Compound & Space group & Case & measured & Method & Remark & Result \\
\hline
W$_{2}$Se$_{3}$S & - & isolated sheet & - & DFT (PBE) & - & lattice parameter a 3.285 angstrom; lattice constant b 5.686 angstrom; average nearest-neighbor distance ⟨d$_{NN}$⟩ 2.483 angstrom; separation of the outermost nuclei along the surface normal 3.410 angstrom \\
SnZrO3 & Pm-3m & - & - & DFT (PBEsol) & - & lattice parameter a 4.128 angstrom; crystal density 6.090 g/cm³; average nearest-neighbor distance ⟨d$_{NN}$⟩ 2.235 angstrom \\
O6RuSnSr2 & I4/m & -1.6% uniaxial strain along [001] & - & DFT (PBE) & - & lattice parameter a 5.706 angstrom; lattice parameter c 8.064 angstrom; crystal density 6.212 g/cm³; average nearest-neighbor distance ⟨d$_{NN}$⟩ 2.125 angstrom; d$_{min}$(Ru–first shell) 1.955 angstrom; longest Ru–X distance (X = first-shell neighbor) 2.047 angstrom \\
tetragonal Sr$_{2}$TiSnO$_{6}$ & P4/mmm, #123 & under an applied pressure of 8 GPa & - & DFT (LDA) & - & lattice parameter a 5.501 angstrom; lattice parameter c 3.905 angstrom; crystal density 6.152 g/cm³; average nearest-neighbor distance ⟨d$_{NN}$⟩ 2.083 angstrom; d$_{min}$(O–first shell) 1.895 angstrom; longest O–X distance (X = first-shell neighbor) 1.995 angstrom \\
spinel zinc manganite & - & uniaxial [001] strain of +2.4% & unstrained ZnMn2O4 (hetaerolite, I41/amd): a = 5.72, c = 9.245 Å; unstrained ZnMn2O4 (hetaerolite, tetragonal, I41/amd): density 5.18 g/cm³ (specific gravity of mineral) & DFT (PBEsol) & not the ground state & lattice parameter a 5.657 angstrom; lattice parameter c 9.515 angstrom; crystal density 5.218 g/cm³; average nearest-neighbor distance ⟨d$_{NN}$⟩ 1.923 angstrom; d$_{min}$(O–first shell) 1.914 angstrom; longest O–X distance (X = first-shell neighbor) 1.978 angstrom \\
PdNb2Te6 & - & sheet & - & DFT (r2SCAN) & - & lattice parameter a 3.602 angstrom; lattice constant b 20.28 angstrom; average nearest-neighbor distance ⟨d$_{NN}$⟩ 2.723 angstrom; separation of the outermost nuclei along the surface normal 4.237 angstrom; d$_{min}$(Nb–first shell) 2.821 angstrom; longest Nb–X distance (X = first-shell neighbor) 2.962 angstrom \\
HfSiC2 & P3m1 & +1.5% biaxial strain in the (0001) plane & - & DFT (PBE) & - & lattice parameter a 3.364 angstrom; lattice parameter c 16.58 angstrom; crystal density 7.071 g/cm³; average nearest-neighbor distance ⟨d$_{NN}$⟩ 2.004 angstrom; d$_{min}$(Si–first shell) 1.887 angstrom; longest Si–X distance (X = first-shell neighbor) 2.034 angstrom \\
rhombohedral La$_{3}$ScO$_{6}$ & R3, #146 & (0001)-plane biaxial strain: -0.8% & - & DFT (PBEsol) & - & lattice parameter a 5.899 angstrom; lattice parameter c 16.92 angstrom; crystal density 5.448 g/cm³; average nearest-neighbor distance ⟨d$_{NN}$⟩ 2.210 angstrom; d$_{min}$(La–first shell) 2.312 angstrom; longest La–X distance (X = first-shell neighbor) 2.558 angstrom \\
hexagonal W$_{3}$Mo$_{5}$N$_{8}$ & P$\bar{6}$m2, #187 & under an applied pressure of 4 GPa & - & DFT (r2SCAN) & - & lattice parameter a 2.836 angstrom; lattice parameter c 22.92 angstrom; crystal density 11.89 g/cm³; average nearest-neighbor distance ⟨d$_{NN}$⟩ 2.152 angstrom; d$_{min}$(W–first shell) 2.134 angstrom; longest W–X distance (X = first-shell neighbor) 2.250 angstrom \\
orthorhombic CaCo$_{2}$O$_{4}$ & Pnma, #62 & - & a = 8.789, b = 2.901, c = 10.282 Å (powder X-ray diffraction, on the paper's own axes) & DFT (r2SCAN) & - & lattice parameter a 8.780 angstrom; lattice constant b 2.905 angstrom; lattice parameter c 10.26 angstrom; crystal density 5.630 g/cm³; average nearest-neighbor distance ⟨d$_{NN}$⟩ 1.971 angstrom; smallest separation between any cobalt atom and another atom 1.896 angstrom \\
1T-PtS2 & P-3m1 & -2.4% biaxial strain in the (0001) plane & unstrained PtS2 (Cd(OH)2 type, P-3m1): a = 3.543, c = 5.039 Å (293 K, X-ray powder diffraction); unstrained PtS2 (P-3m1): density 7.83 g/cm³ & rev-vdW-DF2 & - & lattice parameter a 3.501 angstrom; lattice parameter c 5.165 angstrom; crystal density 7.851 g/cm³; average nearest-neighbor distance ⟨d$_{NN}$⟩ 2.387 angstrom; d$_{min}$(Pt–first shell) 2.387 angstrom; longest Pt–X distance (X = first-shell neighbor) 2.387 angstrom \\
hexagonal Sr$_{2}$TlAsI$_{2}$ & P$\bar{6}$m2, #187 & - & - & DFT (PBE) & - & lattice parameter a 4.566 angstrom; lattice parameter c 12.97 angstrom; crystal density 5.022 g/cm³; average nearest-neighbor distance ⟨d$_{NN}$⟩ 3.343 angstrom; d$_{min}$(Sr–first shell) 3.147 angstrom; longest Sr–X distance (X = first-shell neighbor) 3.568 angstrom \\
Sc2InAl2N5 & C2/m & -1% biaxial strain in the (010) plane & - & DFT (PBEsol) & - & lattice parameter a 10.01 angstrom; lattice constant b 3.116 angstrom; lattice parameter c 7.529 angstrom; crystal density 5.340 g/cm³; average nearest-neighbor distance ⟨d$_{NN}$⟩ 2.083 angstrom; d$_{min}$(Sc–first shell) 2.110 angstrom \\
monoclinic Ga$_{3}$AlAs$_{4}$ & Pm, #6 & - & - & DFT (PBEsol) & - & lattice parameter a 6.606 angstrom; lattice constant b 4.011 angstrom; lattice parameter c 6.946 angstrom; crystal density 4.835 g/cm³; average nearest-neighbor distance ⟨d$_{NN}$⟩ 2.459 angstrom \\
SnSSe & - & sheet & - & DFT (PBEsol) & - & lattice parameter a 3.727 angstrom; lattice constant b 19.33 angstrom; average nearest-neighbor distance ⟨d$_{NN}$⟩ 2.617 angstrom; separation of the outermost nuclei along the surface normal 3.259 angstrom \\
tetragonal Na$_{2}$TaNbO$_{6}$ & P4/mmm, #123 & - & - & DFT (PBEsol) & - & lattice parameter a 3.944 angstrom; lattice parameter c 7.887 angstrom; crystal density 5.628 g/cm³; average nearest-neighbor distance ⟨d$_{NN}$⟩ 2.130 angstrom; d$_{min}$(Na–first shell) 2.771 angstrom; longest Na–X distance (X = first-shell neighbor) 2.807 angstrom \\
trigonal Ti$_{2}$Mo$_{2}$SeTe$_{7}$ & P3m1, #156 & (0001)-plane biaxial strain: -2.4% & - & rev-vdW-DF2 & - & lattice parameter a 3.521 angstrom; lattice parameter c 28.02 angstrom; crystal density 6.954 g/cm³; average nearest-neighbor distance ⟨d$_{NN}$⟩ 2.712 angstrom; d$_{min}$(Mo–first shell) 2.732 angstrom; longest Mo–X distance (X = first-shell neighbor) 2.736 angstrom \\
trigonal lithium hexafluorostannate & P$\bar{3}$1m, #162 & - & a = 4.95, c = 4.56 Å (α, Li2ZrF6 type, low-temperature phase) & DFT (PBE) & - & lattice parameter a 5.045 angstrom; lattice parameter c 4.631 angstrom; crystal density 4.011 g/cm³; average nearest-neighbor distance ⟨d$_{NN}$⟩ 2.019 angstrom; d$_{min}$(Li–first shell) 2.056 angstrom; longest Li–X distance (X = first-shell neighbor) 2.056 angstrom \\
orthorhombic TiVSi$_{2}$ & Immm, #71 & uniaxial [001] strain of +3% & - & DFT (PBEsol) & - & lattice parameter a 3.369 angstrom; lattice constant b 4.168 angstrom; lattice parameter c 7.660 angstrom; crystal density 4.786 g/cm³; average nearest-neighbor distance ⟨d$_{NN}$⟩ 2.542 angstrom; d$_{min}$(Ti–first shell) 2.566 angstrom \\
SnZnS2 & Pm & +1% uniaxial strain along [100] & - & rVV10 & - & lattice parameter a 4.483 angstrom; lattice constant b 3.929 angstrom; lattice parameter c 6.115 angstrom; crystal density 3.944 g/cm³; average nearest-neighbor distance ⟨d$_{NN}$⟩ 2.394 angstrom; d$_{min}$(Sn–first shell) 2.675 angstrom \\
orthorhombic Al$_{3}$InP$_{4}$ & Amm2, #38 & uniaxial [100] strain of +1.5% & - & DFT (PBE) & - & lattice parameter a 4.029 angstrom; lattice constant b 7.940 angstrom; lattice parameter c 11.14 angstrom; crystal density 2.978 g/cm³; average nearest-neighbor distance ⟨d$_{NN}$⟩ 2.404 angstrom; d$_{min}$(P–first shell) 2.363 angstrom \\
rhombohedral Cu$_{2}$Cr$_{3}$GaO$_{8}$ & R$\bar{3}$m, #166 & - & - & PBE+U & - & lattice parameter a 5.984 angstrom; lattice parameter c 14.62 angstrom \\
hexagonal HfWN$_{2}$ & P$\bar{6}$m2, #187 & (0001)-plane biaxial strain: +3% & - & DFT (r2SCAN) & - & lattice parameter a 3.033 angstrom; lattice parameter c 5.605 angstrom; crystal density 14.52 g/cm³; average nearest-neighbor distance ⟨d$_{NN}$⟩ 2.210 angstrom; d$_{min}$(N–first shell) 2.175 angstrom; longest N–X distance (X = first-shell neighbor) 2.580 angstrom \\
rhombohedral ZrSi$_{4}$C$_{3}$Ge$_{2}$ & R3m, #160 & under an applied pressure of 9 GPa & - & DFT (PBEsol) & doubtful: the cells may differ in a second way, such as a distortion that only some of them made, so their differences needn't come from the stated change & lattice parameter a 3.037 angstrom; lattice parameter c 49.31 angstrom; crystal density 4.866 g/cm³; average nearest-neighbor distance ⟨d$_{NN}$⟩ 2.039 angstrom; d$_{min}$(C–first shell) 1.838 angstrom; longest C–X distance (X = first-shell neighbor) 1.909 angstrom \\
tetragonal Cs$_{2}$ClBr & P4mm, #99 & - & - & DFT (PBE) & - & lattice parameter a 4.291 angstrom; lattice parameter c 25.79 angstrom; crystal density 3.997 g/cm³; average nearest-neighbor distance ⟨d$_{NN}$⟩ 3.705 angstrom \\
trigonal InGa$_{2}$P$_{2}$As & P3m1, #156 & - & - & DFT (r2SCAN) & - & lattice parameter a 4.001 angstrom; lattice parameter c 9.890 angstrom; crystal density 4.738 g/cm³; average nearest-neighbor distance ⟨d$_{NN}$⟩ 2.427 angstrom; d$_{min}$(Ga–first shell) 2.366 angstrom; longest Ga–X distance (X = first-shell neighbor) 2.436 angstrom \\
TaTiC2 & P4/mmm & at 5 GPa & - & DFT (PBEsol) & - & lattice parameter a 3.085 angstrom; lattice parameter c 4.338 angstrom; crystal density 10.17 g/cm³; average nearest-neighbor distance ⟨d$_{NN}$⟩ 2.169 angstrom \\
hexagonal Zr$_{3}$C$_{2}$ & P6$_{3}$/mmc, #194 & under an applied pressure of 2 GPa & - & DFT (PBEsol) & - & lattice parameter a 3.284 angstrom; lattice parameter c 16.32 angstrom; crystal density 6.486 g/cm³; average nearest-neighbor distance ⟨d$_{NN}$⟩ 2.251 angstrom; d$_{min}$(C–first shell) 2.225 angstrom; longest C–X distance (X = first-shell neighbor) 2.356 angstrom \\
MoSSe & - & isolated sheet & - & DFT (PBE) & - & lattice parameter a 3.249 angstrom; average nearest-neighbor distance ⟨d$_{NN}$⟩ 2.458 angstrom; separation of the outermost nuclei along the surface normal 3.232 angstrom; d$_{min}$(S–first shell) 2.419 angstrom; longest S–X distance (X = first-shell neighbor) 2.419 angstrom \\
hexagonal Mn$_{6}$GaSn & P$\bar{6}$m2, #187 & - & - & DFT (PBEsol) & - & lattice parameter a 5.233 angstrom; lattice parameter c 4.168 angstrom; crystal density 8.704 g/cm³; average nearest-neighbor distance ⟨d$_{NN}$⟩ 2.472 angstrom \\
monoclinic Y$_{2}$TaNbO$_{8}$ & P2, #3 & uniaxial [010] strain of +1.5% & - & DFT (PBE) & - & lattice parameter a 5.128 angstrom; lattice constant b 5.591 angstrom; lattice parameter c 5.317 angstrom; crystal density 6.350 g/cm³; average nearest-neighbor distance ⟨d$_{NN}$⟩ 1.984 angstrom; d$_{min}$(Nb–first shell) 1.864 angstrom \\
hexagonal SbVC$_{2}$ & P6$_{3}$mc, #186 & - & - & DFT (PBE) & - & lattice parameter a 3.346 angstrom; lattice parameter c 11.62 angstrom; crystal density 5.799 g/cm³; average nearest-neighbor distance ⟨d$_{NN}$⟩ 2.045 angstrom \\